Calculated properties

Calculations on CdZnO$_{2}$ (space group P$\bar{4}$m2, #115) (-2.4% isotropic strain within the (001) plane) with PET-MAD-S 1.6 (machine-learned potential) yield a lowest Γ-point phonon frequency excluding acoustic modes (imaginary reported as negative) of 92.81 cm⁻¹. Calculations on TiSiO$_{4}$ (space group I4$_{1}$md, #109) with DFT (PBEsol) yield a lowest Γ-point phonon frequency excluding acoustic modes (imaginary reported as negative) of -66.48 cm⁻¹, a relative permittivity ε$_{r}$ (electronic contribution, averaged over directions) of 5.903 and a zero-frequency electronic refractive index (directional average) of 2.430. With DFT (PBE), we obtain for Lu$_{2}$ScInN$_{4}$ (space group R3m, #160) an enthalpy of formation of -1.35 eV per atom. With WC, we obtain for wurtzite GaN (space group P63mc) an energy relative to zinc blende of -5.26 meV per atom. Calculations on Ge$_{3}$Si$_{3}$N$_{8}$ (space group Pm, #6) (-2% isotropic strain within the (001) plane) with DFT (PBE) yield a d$_{max}$ from Si to its first coordination shell of 1.768 angstrom and a lattice strain Δd/d$_{0}$ of the (001) planes of 1.548 %. Calculations on Ti4Al2CN (space group P-3m1) (at 5 GPa) with DFT (PBEsol) yield a relative volume change of -2.996 %. Calculations on CdS (space group P6$_{3}$mc, #186) (at a pressure of 0.5 GPa) with DFT (PBE) yield a unit-cell edge length a of 4.188 angstrom, a c of 13.65 angstrom, a density of 4.628 g cm⁻³, an average distance from each atom to its closest neighbor of 2.562 angstrom, a shortest S nearest-neighbour distance of 2.561 angstrom and a d$_{max}$ from S to its first coordination shell of 2.565 angstrom. In experiments on CdS (wurtzite, zincblende) at ambient pressure, the density is 4.82 g/cm³ (300 K). With DFT (PBE), we obtain for SrTiO$_{2}$Se (space group Pmm2, #25) (at a pressure of 2.5 GPa) a calculated energy gap of 1.16 eV. With DFT (PBEsol), we obtain for ZrO$_{2}$ (space group P4$_{2}$/nmc, #137) (-3% strain applied along the [001] axis) a volume of 10.8 Å³/atom. When unstrained ZrO2 (P42/nmc) is measured, the volume is 11.16 Å³/atom (diffraction). Calculations on FePtPdNi (space group R3m) with EAM (force field) (remark: without LO-TO splitting) yield a highest-frequency Γ mode without LO–TO splitting of 270 cm⁻¹. Calculations on InAl$_{5}$Sb$_{2}$As$_{4}$ (space group Pmm2, #25) with SCAN yield a calculated E$_{g}$ (direct) of 0.873 eV. Calculations on alpha-Ti$_{3}$C$_{2}$Si (+1.5% isotropic strain within the (11$\bar{2}$0) plane) with DFT (PBE) yield an average DOS within approximately ±0.4 eV of the Fermi level of 0.327 states/eV per atom, a strain energy of 6.500 meV per atom and an average in-plane stress (σ$_{xx}$ + σ$_{yy}$)/2 (tensile > 0) of 5.732 GPa. With r2SCAN meta-GGA, we obtain for Li$_{2}$BiSbTe$_{4}$ (space group Pmma, #51) a density of 6.030 g cm⁻³, an average distance from each atom to its closest neighbor of 2.986 angstrom, a unit-cell edge length a of 6.213 angstrom, a b-axis lattice constant of 6.051 angstrom, a c of 12.53 angstrom and an average of the 6 shortest interatomic distances from the Te site of 3.090 angstrom. With PET-OMat-S (machine-learned potential), we obtain for Na$_{2}$H$_{2}$SbCl (space group Pm, #6) an enthalpy of formation of -0.55 eV per atom. Calculations on TaWMo$_{2}$P$_{4}$ (space group Amm2, #38) with PET-OMat-S (machine-learned potential) yield a volume of 14.9 Å³/atom. Calculations on ZrTiTa$_{2}$Si$_{2}$ (space group Amm2, #38) with PW91 yield a calculated energy gap of 0.00 eV.